Simulation summary

When a two-dimensional structure of AgHS (space group Aem2) (1L nanosheet) is calculated with HSE06+D3, the theoretical band gap is 3.3 eV. When In3Ga2As4Sb (space group R3m) is calculated with DFT-HSE06, the theoretical band gap is 0.0 eV. When a (110)-cut slab of Co2ZnSi (approximately 11 Å thick, indexed in the ordered unit cell, with Fe on the outermost Co sites) is calculated with HSEsol, the theoretical band gap is 0.0 eV. When a FeCo4Ni8(001) slab (space group C2/m) (t_film = 10.1 Å) is calculated with HISS, the theoretical band gap is 0.0 eV. We ran DFT-HSE06 on a Pt2Cu(001) slab (space group Pnma) (t_film = 4.1 Å) and found that its theoretical band gap is 0.0 eV. We ran DFT-r2SCAN on Ga2SeS4 (space group I4/m) and found that its theoretical band gap is 2.4 eV. When the (100) surface of CaMgAg5 (space group I-4m2) (7.1 Å film) is calculated with MGGAC, the theoretical band gap is 0.0 eV. We ran DFT-HSE06 on a SrGaP(100) slab (space group Pnma) (t_film = 10.8 Å) and found that its theoretical band gap is 0.0 eV. When the (001) surface of CaMgS2 (space group Cmcm) (13.7 Å film) is calculated with HISS, the theoretical band gap is 4.6 eV. We ran vdW-DF on a Ba4InO(001) slab (space group I4_1/a) (t_film = 9.0 Å) and found that its theoretical band gap is 0.0 eV. When a Cu4Zn3Al2(10-10) slab (space group P-3m1) (t_film = 3.6 Å) is calculated with DFT-r2SCAN, the theoretical band gap is 0.0 eV. We ran HISS on a Co3Al(110) slab (space group Fm-3m) (t_film = 5.9 Å) and found that its theoretical band gap is 0.0 eV. We ran WC on In3GaSb2As2 (space group Amm2) and found that its theoretical band gap is 0.0 eV. When RhPd4Pt4 (space group Cm) is calculated with HISS, the theoretical band gap is 0.0 eV. We ran DFT-HSE06 on a TeSe(010) slab (space group P2_12_12_1) (t_film = 9.9 Å) and found that its theoretical band gap is 0.0 eV. In experiments on bulk Se0.5Te0.5 (alloy, P3121), the optical gap is 0.75 eV (approximate, nominal composition, optical absorption). When Ta3Ir2PdGaIn2 (space group Amm2) is calculated with DFT-r2SCAN, the theoretical band gap is 0.0 eV. When a KIrF6(11-20) slab (space group R-3m) (t_film = 15.2 Å) is calculated with DFT-r2SCAN (remark: doubtful: the gap is so narrow that the bands may be crossed or inverted), the theoretical band gap is 0.1 eV. When Pb6Te3SeBr4 (space group P1) is calculated with DFT-PBEsol, the theoretical band gap is 1.0 eV. We ran PBE0 on In6Al3GaP4As6 (space group Pm) and found that its theoretical band gap is 1.8 eV. We ran DFT-HSE06 on a (10-10) film of Ca3Mg3In2Ga (about 14 Å thick (on the ordered crystal's own axes)) and found that its theoretical band gap is 0.0 eV. We ran HSEsol on a Cs2GeI4(100) slab (space group I4/mmm) (t_film = 11.6 Å) and found that its theoretical band gap is 1.6 eV. We ran DFT-HSE06 on the (010) surface of Pb5CdS6 (space group C2/m) (12.3 Å film) and found that its theoretical band gap is 1.9 eV. We ran HISS+SOC on an InGa4AlSb6(010) slab (space group Cm) (t_film = 6.5 Å) and found that its theoretical band gap is 1.2 eV. When a LuAu4(110) slab (space group I4/m) (t_film = 14.1 Å) is calculated with DFT-PBEsol, the theoretical band gap is 0.0 eV. When a Ca2CuGe2(010) slab (space group C2/m) (t_film = 4.3 Å) is calculated with DFT-HSE06, the theoretical band gap is 0.0 eV. We ran DFT-HSE06 on a SrLa5In4(110) slab (space group P4/mmm) (t_film = 5.5 Å) and found that its theoretical band gap is 0.0 eV. When an YHf2Rh3(101) slab (space group P4/mmm) (t_film = 9.2 Å) is calculated with HISS, the theoretical band gap is 0.0 eV. We ran DFT-r2SCAN on Mn5Ge3 (space group Im-3m) and found that its theoretical band gap is 0.0 eV. Measurements on Mn5Ge3 (P63/mcm) find a band gap of 0 eV (metallic, no gap). When CaRh2In (space group R-3m) is calculated with DFT-PBEsol, the theoretical band gap is 0.0 eV. When AuRhGeSe4 (space group Imma) is calculated with evGW0@r2SCAN (remark: doubtful), the theoretical band gap is 0.7 eV. We ran DFT-HSE06 on an Y2Ni2Ga(100) slab (space group Immm) (t_film = 6.2 Å) and found that its theoretical band gap is 0.0 eV. We ran r2SCANh on bismuthinite (Bi2S3) and found that its theoretical band gap is 2.3 eV. Measurements on it find a band gap of 1.27 eV.